DFT results

At the B3PW91 level, ordered Mg0.25Cd0.5Zn0.25S0.25Se0.75 (Pm, #6) shows a calculated electronic band gap of 2.21 eV.

According to PBEsol, arsenopyrite-type FeSbS has a bulk modulus of 141 GPa.

According to r2SCAN, ordered MnAl1.5In0.5 (Fmmm, #69) has a V/N of 17.8 Å³ per atom.

According to optB88-vdW, NiSn (P63/mmc, #194) (in the unit cell of IrSn) has a lowest zone-center optical phonon frequency (negative if imaginary) of 36.10 cm^-1.

According to WC, hexagonal zinc sulfide (+1.2% uniaxial deformation along [11-20]) has a calculated Eg (direct) of 2.006 eV. In the lab, unstrained ZnS (2H, P63mc) shows a band gap of 3.91 eV (2 K, gap at Gamma).

At the HSE06 level, Mn2FeSn (F-43m, #216) shows an electronic DOS in a window of about ±0.2 eV centered on the Fermi energy of 0.468 states/eV per atom, an electron spin polarization in an energy window around EF of -65.53 % and a maximum local spin moment of 4.288 Bohr magnetons.

According to PBEsol, CaCu3Ge (P4mm, #99) has a resistivity–mean free path product in the basal plane of 11.81 10⁻¹⁶ Ω m², a ρ0 × λ (∥ c) of 7.332 10⁻¹⁶ Ω m², a ν_VRH of 0.331, a polycrystalline longitudinal elastic wave velocity vl of 4.604 km/s, a polycrystalline transverse sound velocity of 2.314 km/s and a Debye temperature ΘD from the average sound velocity of 303.0 K.

At the PBE0 level, palmierite-type barium orthovanadate (-1.5% uniaxial deformation along [1-100]) shows a calculated Eg (direct) of 6.335 eV. As measured, unstrained Ba3V2O8 (R-3m) has a band gap of 3.57 eV (powder, UV-vis diffuse reflectance).

According to r2SCAN, LiH3N3C3O3Cl (R3m, #160) has a V/N of 11.7 Å³ per atom. In the lab, it shows a volume of 11.57 Å³/atom (298 K, diffraction).

At the DD-RSH-CAM level, Ba2MgS2Cl2 (I4/mmm, #139) shows a calculated Eg (direct) of 4.987 eV.

According to WC, YSc2InN4 (Cmmm, #65) has a heat of formation of -1.39 eV/atom.

At the PBEsol level, Sr4ZrPb3O12 (P-1, #2) (-0.8% (010) biaxial strain) shows a V/N of 14.2 Å³ per atom.

At the r2SCAN+D3(BJ) level, TaMoS3Te (P3m1) (+1% biaxial strain in the (0001) plane) (remark: without LO-TO splitting) shows a maximum zone-center phonon frequency (no LO-TO splitting) of 438 cm^-1.

At the HSE06 level, NiPtSb2 (P-3m1, #164) (remark: without LO-TO splitting) shows a maximum zone-center phonon frequency (no LO-TO splitting) of 231 cm^-1.

According to PBEsol, Rb3In2I5 (C2/m) has a hole effective mass (harmonic mean over directions) of 1.897 m_0, a G_VRH of 5.61 GPa, an E_VRH of 14.81 GPa, a ν_VRH of 0.319 and a polycrystalline longitudinal elastic wave velocity vl of 2.254 km/s.

At the PBEsol+DMFT level, MgCr2O5 (Cmcm, #63) shows a max. long-lived d moment (PM state) of 1.857 Bohr magnetons and a highest instantaneous on-site magnetic moment of the d electrons of 2.305 Bohr magnetons.